First-principles data

| Crystal | Symmetry | Case | lab value | Functional | Remark | Result |
|---|---|---|---|---|---|---|
| Na2TiMoO6 | R3 | - | - | rev-vdW-DF2 | doubtful: it includes the strain energy of another functional's geometry | formation energy -2.5 eV per atom |
| GdPtSn2 | P4/mmm | - | - | rSCAN | doubtful | mean Fermi velocity 6.555 10⁵ m/s |
| Ca3AsSb | Pmm2 | ε_biax = +2% in the (001) plane | - | DFT-PBE | doubtful | electron effective mass 0.30 electron masses |
| fluorite-type CoSi2 | - | ε_biax = -0.75% in the (001) plane | - | DFT-PBEsol | doubtful | mean in-plane stress, positive in tension -1.638 GPa |
| TiSeTe | P-3m1 | ε_biax = -1% in the (0001) plane | unstrained TiSeTe (CdI2 type, P-3m1): density 5.79 g/cm³ (X-ray diffraction) | PBE+D3(BJ) | - | lattice constant a 3.529 Å; lattice constant c 12.96 Å; density 6.044 g/cm³; mean distance to the nearest neighbour 2.616 Å; shortest distance from Te to its first shell of neighbours 2.792 Å; longest distance from Te to its first shell of neighbours 2.792 Å |
| Cu4In3ScO8 | P2/m | - | - | revPBE | doubtful: it includes the strain energy of another functional's geometry | formation energy -1.3 eV per atom |
| SiGe | I-4m2 | +2% uniaxial strain along [110] | Si0.5Ge0.5 (diamond-type random alloy, Fd-3m): highest zone-centre phonon 490 cm⁻¹ (film, 300 K, Raman scattering) | GFN1-xTB (tight binding) | without LO-TO splitting | highest zone-center phonon 428 cm⁻¹ |
| WVSe2Te2 | P-6m2 | spins alternating (10-10) planes | - | rev-vdW-DF2 | - | volume 22 Å³ per atom |